TiCoCuNi (No. 99), using the TiCoCuAl cell parameters
functional: r2SCAN+rVV10
magnetic moment per atom: 0.46 Bohr magnetons per atom

NiAs-type PtBi
functional: DFT (PBE)
softest optical mode frequency at q = 0 (negative if unstable): 66.84 cm^-1

Al$_2$NP (No. 156), +1.2% equibiaxial strain in (0001)
functional: PET-OMat-S (machine-learned potential)
remark: without LO-TO splitting
ω$_{max}$(Γ): 626 cm^-1

wurtzite AlSb (P63mc)
functional: DFT (PBEsol)
volume per atom: 29.3 Å³ per atom
experiment: AlSb (F-43m): volume = 28.86 Å³/atom (diffraction)

SnSiGe2 (P3m1), -1% biaxial strain in the (0001) plane
functional: DFT (PBE)
(0001) out-of-plane strain: 0.365 %

PbHgI$_4$ (No. 156)
functional: LDA (VWN)
theoretical smallest direct gap: 1.424 eV

Ge3Si3N8 (P-6), +0.5% uniaxial strain along [0001]
functional: DFT (PBEsol)
avg. transverse strain ε$_T$: -0.099 %

YInGaN3 (C2/m)
functional: DFT (PBE)
formation energy: -0.42 eV atom⁻¹

spinel CdAl$_2$O$_4$
functional: DFT (PBEsol)
ρ$_{calc}$: 5.175 g/cc
average distance from each atom to its closest neighbor: 1.968 Å
lattice parameter a: 8.394 Å
average nearest-neighbor distance at the 6-coordinate Al site: 1.944 Å

HfMoC (P31m)
functional: PET-MAD-S 1.6 (machine-learned potential)
Voigt–Reuss–Hill shear modulus: 111.5 GPa
VRH-averaged elastic modulus E: 286.6 GPa
elastic modulus C$_{11}$: 368.0 GPa
elastic modulus C$_{12}$: 141.5 GPa
elastic modulus C$_{13}$: 150.2 GPa
elastic modulus C$_{33}$: 382.1 GPa

HgTe (P3221)
functional: DFT (r2SCAN)
elastic modulus C$_{44}$: 14.94 GPa
Poisson's ratio (Hill): 0.205
isotropic aggregate V$_P$: 1.773 km s⁻¹
polycrystalline transverse sound velocity: 1.080 km s⁻¹
Debye temperature from elastic wave velocities: 110.9 K
experiment: HgTe (F-43m): Poisson's ratio = 0.35 (290 K, Hill average from single-crystal stiffnesses), longitudinal speed of sound = 2.76 km/s (298 K), Debye temperature = 147 K

TaWS$_4$, ultrathin sheet, biaxial strain ε$_∥$ = +2.4%
functional: PET-OMat-S (machine-learned potential)
remark: without LO-TO splitting
ω$_{max}$(Γ): 393 cm^-1

HfZrSnO6 (#156), under 5 GPa
functional: DFT (PBE)
lattice parameter a: 3.554 Å
unit-cell parameter c: 8.985 Å
ρ$_{calc}$: 8.186 g/cc
average distance from each atom to its closest neighbor: 2.187 Å
shortest Zr–neighbor distance in the first coordination shell: 2.189 Å
largest Zr–ligand distance in the first coordination shell: 2.266 Å

elpasolite Cs$_2$LiLaCl$_6$ (No. 225), at 1.5 GPa
functional: DFT (PBEsol)
volume per atom: 28.0 Å³ per atom

Ag5LiF6 (P-3m1), on the lattice of Na5LiF6
functional: DFT (r2SCAN)
remark: doubtful
density of states within about 0.4 eV of the Fermi energy: 0.072 states/eV per atom

CaHfAs$_2$ (No. 166), -0.5% equibiaxial strain in (0001)
functional: DFT (PBEsol)
lattice parameter a: 3.868 Å
unit-cell parameter c: 20.26 Å
ρ$_{calc}$: 6.992 g/cc
average distance from each atom to its closest neighbor: 2.753 Å
shortest Ca–neighbor distance in the first coordination shell: 2.902 Å
largest Ca–ligand distance in the first coordination shell: 2.902 Å

Y2TaNbO8 (P-4m2), -1% biaxial strain in the (100) plane
functional: DFT (PBEsol)
unit-cell parameter c: 10.86 Å
ρ$_{calc}$: 5.588 g/cc
average distance from each atom to its closest neighbor: 2.000 Å
shortest O–neighbor distance in the first coordination shell: 1.945 Å
largest O–ligand distance in the first coordination shell: 2.140 Å
(100) out-of-plane strain: 0.662 %

CdZnSSe (R3m)
functional: PET-OMat-S+D3(BJ) (machine-learned potential)
formation energy: -0.68 eV atom⁻¹

PbSnS$_2$ (No. 99)
functional: rev-vdW-DF2
theoretical band gap E$_g$: 0.43 eV
experiment: PbSnS2 (Pnma): optical gap = 1.05 eV

wurtzite-derived ZnSiN$_2$, -1.5% [010] uniaxial strain
functional: HSE06@PBE
theoretical smallest direct gap: 5.017 eV

Sc$_2$AlN$_3$ (No. 139)
functional: GW (G0W0 from PBEsol)
theoretical band gap E$_g$: 1.37 eV

Sr$_2$TlAsI$_2$ (No. 187)
functional: DFT (PBE)
bulk modulus B$_0$: 23 GPa

ZrNbN2 (P-6m2), -1.5% biaxial strain in the (0001) plane
functional: SevenNet-l3i5 (machine-learned potential)
energy relative to the unstrained structure: 8.757 meV/atom
mean in-plane stress (negative in compression): -8.239 GPa

LaBO3 (Pnma), at 1.5 GPa
functional: DFT (PBEsol)
volume per atom: 12.0 Å³ per atom
experiment: LaBO3 (Pnma) at ambient pressure: volume = 12.52 Å³/atom (diffraction)

HfSiO$_4$ (No. 13), at 8 GPa
functional: DFT (PBE)
remark: doubtful
direction-averaged hole mass m$_h$ (harmonic mean): 1.948 m_0

CaPbF$_4$ (No. 166)
functional: DFT (PBE)
ρ$_{calc}$: 5.608 g/cc
average distance from each atom to its closest neighbor: 2.426 Å
lattice parameter a: 4.079 Å
unit-cell parameter c: 19.93 Å
average nearest-neighbor distance at the 8-coordinate Ca site: 2.439 Å

HfZr$_2$TaN$_4$ (No. 156), -1% equibiaxial strain in (0001)
functional: DFT (PBEsol)
density of states within about 0.4 eV of the Fermi energy: 0.322 states/eV per atom

LaBiAl$_2$O$_6$ (No. 121), +1.5% [100] uniaxial strain
functional: DFT (r2SCAN)
energy relative to the unstrained structure: 2.175 meV/atom
applied uniaxial stress (σ > 0 for tension): 4.500 GPa

CSi5 (P3m1)
functional: PET-MAD-S 1.6 (machine-learned potential)
elastic modulus C$_{44}$: 60.76 GPa
Poisson's ratio (Hill): 0.251
Vickers hardness (empirical model): 9.522 GPa
isotropic aggregate V$_P$: 8.653 km s⁻¹
polycrystalline transverse sound velocity: 4.990 km s⁻¹
Debye temperature from elastic wave velocities: 645.9 K

Ag$_2$GaAlO$_4$ (No. 187), +0.8% equibiaxial strain in (10-10)
functional: DFT (PBE)
volume per atom: 12.1 Å³ per atom

Pb4SSeTe2 (#5)
functional: DFT (PBE)
ρ$_{calc}$: 7.633 g/cc
average distance from each atom to its closest neighbor: 3.026 Å
lattice parameter a: 8.953 Å
lattice parameter b: 18.24 Å
unit-cell parameter c: 7.781 Å
lattice angle β of the conventional cell: 125.1 degrees

Mg2ZnO3 (I4/mmm), +1.6% biaxial strain in the (001) plane
functional: optB88-vdW
direction-averaged hole mass m$_h$ (harmonic mean): 0.975 m_0
energy relative to the unstrained structure: 4.670 meV/atom
mean in-plane stress (negative in compression): 4.519 GPa